Computed values

## Y4Se7 (P-4b2)
HSE06 results
computed band gap: 0.00 eV

## tongbaite (Cr3C2), no spin
r2SCAN results
computed band gap: 0.00 eV
experimental value: Cr3C2 (Pnma): band gap 0 eV (metallic, no gap)

## MgSiAsP (I2_12_12_1)
DD-RSH-CAM with spin-orbit coupling results
computed band gap: 2.00 eV

## Na2ICl (R-3m)
HSE06 results
computed band gap: 4.22 eV

## KNH2 (P2_1/m)
rev-vdW-DF2 results
computed band gap: 2.15 eV

## Hf4Zr3B2N6 (C2/m), no spin
r2SCAN results
computed band gap: 0.00 eV

## Ba4Ag2O (P2_1/m)
r2SCAN results
computed band gap: 0.00 eV

## Nd2O2(O2) (C2/m)
r2SCAN results
remark: 4f levels left out
computed band gap: 4.06 eV

## Sr3GaN3 (P6_3/m)
HSE06 results
computed band gap: 1.44 eV

## SrBeSbH (P3m1)
r2SCAN+rVV10 results
computed band gap: 1.72 eV

## NaInSn2 (P2_12_12_1)
HSE06 results
computed band gap: 0.55 eV

## BaBiBS4 (C2/m)
HSE06 with spin-orbit coupling results
computed band gap: 2.31 eV
experimental value: band gap 2.34 eV (experimental value quoted from Geng et al.)

## Cu2HgSiTe3S (Cm)
HSE06 results
computed band gap: 0.79 eV

## Lu5C2Cl9 (P-1)
HSE06 results
computed band gap: 2.88 eV

## MgZn3Se4 (I-42m)
HSEsol results
computed band gap: 2.62 eV

## Ca3SiBr2 (Immm)
HSE06 results
computed band gap: 0.60 eV

## MgCd2ZnSe4 (I-4)
DD-r2SCANH with spin-orbit coupling results
computed band gap: 2.56 eV

## ScFe15Pt40 (P1)
r2SCAN results
computed band gap: 0.00 eV

## K2BrCl (R-3m)
HSE06 results
computed band gap: 5.77 eV

## Sr3LaMn2O8 (Amm2)
r2SCAN results
computed band gap: 0.00 eV

## AgCd2GaTe4 (I-4)
HSE06 results
computed band gap: 1.24 eV

## Ca3LaP3 (P213)
r2SCAN results
computed band gap: 1.56 eV

## Zn3Ni36FeO40 (P-1)
HSE06 results
computed band gap: 2.62 eV

## SrAu2O4 (I4_1/a)
HSE06 results
computed band gap: 3.25 eV